Q: What does revTPSS give for tetragonal Ta2Ni [I4/mmm, #139]?
A: The DOS within ~0.2 eV of E_F is 0.962 states/eV per atom and the Fermi velocity averaged over the Fermi surface is 3.821 10⁵ m/s.

Q: What does DFT-r2SCAN give for Zr2FeIr2CoAl2 [P-4m2] (+1% uniaxial strain along [001])?
A: The DOS within ~0.2 eV of E_F is 0.181 states/eV per atom, the near-E_F spin polarization is 52.02 %, the largest atomic spin magnetic moment is 1.406 μ_B, the strain energy per atom is 1.141 meV atom⁻¹ and the longitudinal stress in uniaxial tension (+) or compression (−) is 2.241 GPa.

Q: What does DFT-PBEsol give for orthorhombic ScZr2Au3Al3 [Amm2, #38] (+2% biaxial strain in the (001) plane)?
A: The DOS within ~0.2 eV of E_F is 0.442 states/eV per atom, the strain energy per atom is 9.050 meV atom⁻¹ and the average in-plane stress (σ_xx + σ_yy)/2 (tensile > 0) is 3.826 GPa.

Q: What does DFT-PBEsol give for monoclinic Sn6S5 [C2/m, #12] (-0.8% uniaxial strain along [001])?
A: The DOS within ~0.4 eV of E_F is 0.294 states/eV per atom, the strain energy per atom is 0.159 meV atom⁻¹ and the longitudinal stress in uniaxial tension (+) or compression (−) is -0.266 GPa.

Q: What does DFT (LDA) give for tetragonal CaPdCuGa2 [I-4m2, #119] (at 5 GPa)?
A: The DOS within ~0.2 eV of E_F is 0.511 states/eV per atom.

Q: What does DFT-PBEsol give for rhombohedral CdZn5S6 [R3, #146] (+3% uniaxial strain along [11-20])?
A: The m_e* is 0.16 m₀.

Q: What does DFT-r2SCAN give for Co2Pb3 [P-3m1]?
A: The DOS within ~0.2 eV of E_F is 0.710 states/eV per atom, the near-E_F spin polarization is -30.87 % and the largest atomic spin magnetic moment is 1.501 μ_B.

Q: What does WC give for SnSe [I4/mmm]?
A: The DOS within ~0.2 eV of E_F is 0.127 states/eV per atom.

Q: What does DFT-PBEsol give for TaW3Mo4Ru4Pt4 [Immm] (-3% biaxial strain in the (001) plane)?
A: The DOS within ~0.4 eV of E_F is 0.669 states/eV per atom, the strain energy per atom is 45.45 meV atom⁻¹ and the average in-plane stress (σ_xx + σ_yy)/2 (tensile > 0) is -17.03 GPa.

Task: estimate the Stillinger-Weber (force field) result for Hg3Zn2S5 [R3m] (-1% biaxial strain in the (11-20) plane).
Answer: strain energy per atom 1.837 meV atom⁻¹ and average in-plane stress (σ_xx + σ_yy)/2 (tensile > 0) -1.304 GPa

Q: What does PET-OMAD-S (machine-learned potential) give for trigonal In5GaP6 [P3m1, #156]?
A: The E_form is -0.21 eV atom⁻¹.

Q: What does DFT-PBEsol give for anti-ThCr2Si2-type Gd2BiO2 (+1% biaxial strain in the (001) plane)?
A: The DOS within ~0.2 eV of E_F is 0.142 states/eV per atom, the near-E_F spin polarization is -10.13 %, the largest atomic spin magnetic moment is 6.833 μ_B, the strain energy per atom is 2.128 meV atom⁻¹ and the average in-plane stress (σ_xx + σ_yy)/2 (tensile > 0) is 1.660 GPa.

Task: estimate the HISS+SOC result for rhombohedral IrPtNi2Al4 [R-3m, #166].
Answer: volume 12.8 Å³/atom

Task: estimate the DFT-r2SCAN result for rhombohedral KInI3 [R3, #146].
Answer: calculated energy gap 0.85 eV

Q: What does DFT-r2SCAN give for hexagonal Lu2AsTe [P63/mmc, #194] (on the lattice of Sc2AsTe)?
A: The c33 is 181.5 GPa, the c44 is 99.25 GPa, the ν_H is 0.261, the polycrystalline longitudinal sound velocity is 4.458 km/s, the aggregate shear-wave velocity V_S is 2.534 km/s and the θ_D from elastic constants is 295.6 K.

Q: What does PET-OMat-S+D3(BJ) (machine-learned potential) give for orthorhombic tetraindium tritelluride [Pnnm, #58] (-3% biaxial strain in the (100) plane)?
A: The volume is 30.4 Å³/atom.
Measurements on unstrained In4Te3 (Pnnm) find a volume of 31.62 Å³/atom (diffraction).